Q: What does HSE06@PBE give for Sb2GeO5 (space group Cmc21) (+0.75% shear strain between [100] and [001])?
A: The calculated band gap is 3.38 eV.

Task: estimate the PBEsol+D3(BJ) result for orthorhombic zirconium oxide (ZrO₂) (space group #29) (+3% biaxial strain in the (100) plane, other dimensions held).
Answer: calculated band gap 3.62 eV
Experimentally, unstrained ZrO2 (P21/c) has a band gap of 5.5 eV.

Task: estimate the DFT-HSE06 result for a free-standing 2D crystal of copper gallium bromide (CuGaBr₄).
Answer: calculated band gap 1.74 eV

Q: What does DFT-PBEsol give for cubic Mn-Co compound Mn₅Co₃ (space group #229) (remark: doubtful)?
A: The calculated band gap is 0.00 eV.

Task: estimate the PBE0 result for orthorhombic scandium lead sulfide (Sc₂PbS₄) (space group #62) (+2.4% biaxial strain in the (001) plane, other dimensions held).
Answer: calculated band gap 3.22 eV

Task: estimate the GW (G0W0@LDA) result for rock-salt AgBr (space group Fm-3m) (+1% biaxial strain in the (111) plane).
Answer: calculated band gap 1.85 eV
Measurements on unstrained AgBr (Fm-3m) find a band gap of 2.5 eV (powder, UV-vis diffuse reflectance).

Task: estimate the DFT-PBE result for orthorhombic ordered Ta₀.₅Nb₀.₅O₂ (space group #65) (at 12 GPa).
Answer: calculated band gap 0.00 eV

Q: What does DFT-PBE give for Mg4Zn3O7 (space group R3m) (at 8 GPa)?
A: The calculated band gap is 2.42 eV.

Task: estimate the mBJ result for tetragonal ordered Cd₀.₆Hg₀.₄Se (space group #119).
Answer: calculated band gap 1.10 eV

Q: What does DFT-HSE06 give for monoclinic indium gallium tin oxide (InGaSnO₅) (space group #10)?
A: The calculated band gap is 2.92 eV.

Task: estimate the DFT (LDA) result for orthorhombic niobium titanium silicide (NbTiSi₂) (space group #65).
Answer: calculated band gap 0.00 eV

Q: What does HSE06@PBE give for orthorhombic tin oxide (SnO₂) (space group #20)?
A: The calculated band gap is 3.92 eV.
Experiment gives SnO2 (P42/mnm) a band gap of 3.6 eV (n-type).